First-principles data

post-perovskite CaSnO3
functional: DFT (PBEsol)
V/N: 12.1 Å³ per atom
measured: CaSnO3 (Pm-3m): volume 10.97 Å³/atom (diffraction)

TaNbWC3 (space group Fmm2, orthorhombic)
functional: DFT (PBEsol)
V/N: 10.7 Å³ per atom

GaAl3P2As2 (space group Pmm2), at 3 GPa
functional: rVV10
computed direct gap E_g,dir: 1.409 eV

NbNiAl2 (space group Pmmn, orthorhombic)
functional: DFT (PBEsol)
resistivity ρ at 300 K: 76.0 micro-ohm cm

LaAuO3 (space group R-3c, rhombohedral)
functional: r2SCAN meta-GGA
density: 9.174 g/cm3
mean distance to the closest neighbouring atom: 2.194 Å
a: 5.984 Å
cell parameter along the c axis: 13.44 Å
avg. NN distance at the Au site (6 neighbors): 2.148 Å

Mg2As2S4BrCl (space group Cm)
functional: DFT (PBEsol)
m_h* (harmonic average over directions): 2.347 m_e
VRH shear modulus G: 23.38 GPa
modulus of elasticity (Hill average): 57.03 GPa
Hill-averaged Poisson ratio: 0.220
longitudinal sound velocity v_l (polycrystalline): 4.330 km s⁻¹

Ba2IrO4 (space group I4/mmm), +0.5% biaxial strain in the (110) plane
functional: HSE06 hybrid DFT
V/N: 15.2 Å³ per atom

CsHS (space group P2_1/m, monoclinic), biaxial ε_∥ = +0.5%, (010) plane
functional: r2SCAN meta-GGA
a: 4.904 Å
lattice parameter b: 5.370 Å
cell parameter along the c axis: 7.301 Å
density: 2.933 g/cm3
mean distance to the closest neighbouring atom: 1.974 Å
distance from sulfur to the closest atom in its first coordination shell: 1.344 Å

Cs2OsO2Br4 (space group C2/m, monoclinic)
functional: HSE06 hybrid DFT
remark: without LO-TO splitting
top zone-centre optical mode: 1000 1/cm

CsLaO2 (space group R-3m, rhombohedral)
functional: SG4
V/N: 20.6 Å³ per atom

Ag2HgGeTe2S2 (space group C2, monoclinic)
functional: MACE-MPA-0 (machine-learned potential)
formation energy from the elements: -0.17 eV atom⁻¹

CuAuZnSnSe4 (space group I-4, tetragonal)
functional: DFT (PBEsol)
remark: without LO-TO splitting
top zone-centre optical mode: 216 1/cm

Al6BAs7 (space group R3m, rhombohedral)
functional: LC-ωPBE+SOC
computed bandgap energy: 5.46 eV

PdAl2 (space group Fm-3m, cubic), +6.75% shear deformation between [110] and [001]
functional: HSE06 hybrid DFT
frequency of the lowest Γ-point optical mode (negative values denote imaginary frequencies): 223.9 1/cm

SrCu2Ga (space group C2/m, monoclinic)
functional: DFT (PBEsol)
V/N: 20.2 Å³ per atom
measured: SrCu2Ga (R-3m): volume 20.96 Å³/atom (diffraction)

Cr2MoVN4 (space group P3m1, trigonal), biaxial ε_∥ = +2.4%, (0001) plane
functional: MACE-MPA-0 (machine-learned potential)
V/N: 9.2 Å³ per atom

CdZn3STe3 (space group R3m, rhombohedral)
functional: DFT-LDA
bulk elastic modulus: 57 GPa

Ta3W2N5 (space group P-6m2, hexagonal)
functional: SevenNet-0 (machine-learned potential)
remark: without LO-TO splitting
top zone-centre optical mode: 618 1/cm

LaCo2Al2B (space group P4/mmm, tetragonal)
functional: r2SCAN meta-GGA
density: 5.824 g/cm3
mean distance to the closest neighbouring atom: 2.288 Å
a: 4.001 Å
cell parameter along the c axis: 5.727 Å
avg. NN distance at the Al site (4 neighbors): 2.431 Å

TiWCoCu (space group Pmmm, orthorhombic), +1% [001] uniaxial strain
functional: optB88-vdW
V/N: 13.4 Å³ per atom

InCu3O2 (space group P2, monoclinic)
functional: MACE-MPA-0+D3(BJ) (machine-learned potential)
remark: doubtful: it relaxed to a cell whose proportions differ from the given one's by over 8%
formation energy from the elements: -0.45 eV atom⁻¹

RbPbH2 (space group C2, monoclinic)
functional: MACE-MPA-0 (machine-learned potential)
frequency of the lowest Γ-point optical mode (negative values denote imaginary frequencies): 33.26 1/cm

Al3As2Sb (space group I-4m2, tetragonal), -4.5% biaxial (001) strain at constant perpendicular cell length
functional: r2SCAN meta-GGA
mean distance to the closest neighbouring atom: 2.433 Å
distance from aluminum to the closest atom in its first coordination shell: 2.409 Å
longest center-to-vertex distance in the Al coordination polyhedron: 2.555 Å

AgF3 (space group P6_322, hexagonal), using the CuF3 cell parameters
functional: MACE-MPA-0 (machine-learned potential)
remark: without LO-TO splitting
top zone-centre optical mode: 511 1/cm